DFT results

When rutile-type FeF2 (uniaxial [001] strain of +1%) is calculated with PBE (remark: without LO-TO splitting), the maximum zone-center phonon frequency (no LO-TO splitting) is 467 cm⁻¹. In experiments on unstrained FeF2 (P42/mnm), the highest zone-centre phonon is 494 cm⁻¹ (Raman).
When ScInAl2N4 (P3m1) is calculated with PBE, the mh* (harmonic average over directions) is 0.599 m0.
We ran PBEsol on SrTaNO2 (Pmm2) and found that its calculated band gap Eg is 0.8 eV. Experimentally, SrTaNO2 (perovskite, I4/mcm) has an optical gap of 2.1 eV (powder, 298 K, diffuse reflectance onset).
We ran PBEsol on cubic RbPbI3 and found that its heat of formation is -1.1 eV/atom.
When AgAl (Pm) (+1.5% biaxial strain in the (001) plane) is calculated with r2SCAN, the lattice parameter along the a axis is 5.681 Å, the cell length b is 2.979 Å, the unit cell dimension c is 7.887 Å, the crystal density is 6.714 g/cm^3, the mean nearest-neighbor separation is 2.774 Å and the smallest first-neighbour distance of silver is 2.714 Å.
When Cd3SSeTe (P3m1) is calculated with SevenNet-0 (machine-learned potential), the B0 is 40 GPa.
We ran PBE on Zr4C3N (R-3m) and found that its density of electronic states g(E) within roughly 0.2 eV on either side of the Fermi level is 0.163 states/eV per atom.
When Ba2LuMn3O7 (Pmmm) is calculated with PBE+U, the magnetic moment is 1.0 μB/atom.
When Nb5Ge3 (I4/mcm) is calculated with PBE, the lattice parameter along the a axis is 6.707 Å, the unit cell dimension c is 12.07 Å, the crystal density is 8.349 g/cm^3 and the mean nearest-neighbor separation is 2.642 Å. In experiments on it, a = 10.146, c = 5.136 Å (W5Si3 type) and the density is 8.55 g/cm³ (W5Si3 type, X-ray density).
When Lu2Si2O7 (Fd-3m) is calculated with PBEsol, the crystal density is 7.978 g/cm^3, the mean nearest-neighbor separation is 1.882 Å, the lattice parameter along the a axis is 9.520 Å and the mean Si-site bond distance (CN = 6) is 1.815 Å. When Lu2Si2O7 (thortveitite type, monoclinic, C2/m) is measured, the density is 6.23 g/cm³.
When a sheet of NiSBr is calculated with PBE, the electron work function is 5.3 eV.
We ran r2SCAN on Cs2PbSe3 (C2/m) and found that its mean Pb-site bond distance (CN = 4) is 2.641 Å.
We ran PBEsol on Bi2ZrWO8 (C2) ((010) biaxial strain, ε = +2.4%) and found that its mh* (harmonic average over directions) is 0.848 m0, its elastic strain energy is 12.06 meV/atom and its ⟨σ∥⟩ (tension positive) is 6.174 GPa.
When rock-salt CuCl is calculated with MACE-MPA-0 (machine-learned potential), the volume per atom is 17 A^3/atom. In experiments on CuCl (P63mc), the volume is 21.25 Å³/atom (diffraction).
When NbTi3O8 (C2/m) ((001) biaxial strain, ε = +1.2%) is calculated with PBEsol, the lattice parameter along the a axis is 9.425 Å, the cell length b is 5.996 Å, the unit cell dimension c is 4.586 Å, the crystal density is 4.671 g/cm^3, the mean nearest-neighbor separation is 1.975 Å and the smallest first-neighbour distance of niobium is 1.994 Å.
When MoVS3Se (P3m1) is calculated with LDA (remark: doubtful: it includes the strain energy of another functional's geometry), the heat of formation is -1.0 eV/atom.
We ran MACE-MPA-0 (machine-learned potential) on Pd5CoSi2Ge (Pm) and found that its B0 is 167 GPa.
When a sheet of RbI is calculated with r2SCAN, the conduction band minimum below the vacuum level is 1.2 eV.
We ran PBE+U on CdCoO2 (Pmc2_1) (AFM stacking of FM (100) layers) and found that its magnetic moment is 0.0 μB/atom.
When TaNb3As2P2 (Cm) (-2.4% uniaxial strain along [010]) is calculated with PET-OMat-S (machine-learned potential), the volume per atom is 17 A^3/atom.
When WMoS3Se (Cm) (-3% biaxial strain in the (100) plane) is calculated with PET-MAD-S 1.6+D3(BJ) (machine-learned potential), the elastic strain energy is 29.09 meV/atom and the ⟨σ∥⟩ (tension positive) is -8.505 GPa.
We ran PBE on Li4CuCoO4 (P2/m) (+1% (001) biaxial strain, out-of-plane dimension fixed) and found that its mean nearest-neighbor separation is 1.957 Å, its smallest first-neighbour distance of cobalt is 1.906 Å and its d_max from Co to its first coordination shell is 1.906 Å.
We ran PET-OMat-S (machine-learned potential) on CuCo3 (P-6m2) and found that its heat of formation is 0.1 eV/atom.
We ran PBEsol on B2 RuAl (Pm-3m) and found that its lattice parameter along the a axis is 2.976 Å, its crystal density is 8.066 g/cm^3, its mean nearest-neighbor separation is 2.577 Å, its smallest first-neighbour distance of ruthenium is 2.577 Å and its d_max from Ru to its first coordination shell is 2.577 Å. In experiments on it, a = 2.992 Å (quoted from Fleischer et al.) and the density is 7.87 g/cm³ (CsCl type (B2), theoretical density).
When galena (PbS) (Fm-3m) is calculated with GW (G0W0@LDA), the calculated band gap Eg is 0.9 eV. Experiment gives it a band gap of 0.41 eV (bulk).
When NbZr2O6 (I4/mmm) ((110) biaxial strain, ε = +1.2%) is calculated with LAK, the density of electronic states g(E) within roughly 0.2 eV on either side of the Fermi level is 0.547 states/eV per atom.
When In3GaSbP3 (R3m) is calculated with PBE (remark: without LO-TO splitting), the maximum zone-center phonon frequency (no LO-TO splitting) is 295 cm⁻¹.
We ran PBEsol on Ta6GeSi (Pm-3) ((110) biaxial strain, ε = -1%) and found that its volume per atom is 16 A^3/atom.
We ran PBEsol on SiIn (I-4m2) and found that its density of electronic states g(E) within roughly 0.2 eV on either side of the Fermi level is 0.477 states/eV per atom and its mean Fermi speed is 10.39 10⁵ m/s.
We ran PBEsol on rock-salt YSb and found that its density of electronic states g(E) within roughly 0.2 eV on either side of the Fermi level is 0.150 states/eV per atom, its GH is 37.92 GPa, its Young's modulus (Voigt–Reuss–Hill average) is 95.34 GPa, its C11 is 162.7 GPa, its C12 is 16.86 GPa and its C44 is 23.70 GPa.
We ran PBE on La3AgSiS7 (P6_3) ((0001) biaxial strain, ε = -1.5%) and found that its relative change in the (0001) interplanar spacing is 1.346 %.
We ran AM05 on 3C-Ag and found that its density of electronic states g(E) within roughly 0.2 eV on either side of the Fermi level is 0.270 states/eV per atom and its mean Fermi speed is 14.00 10⁵ m/s.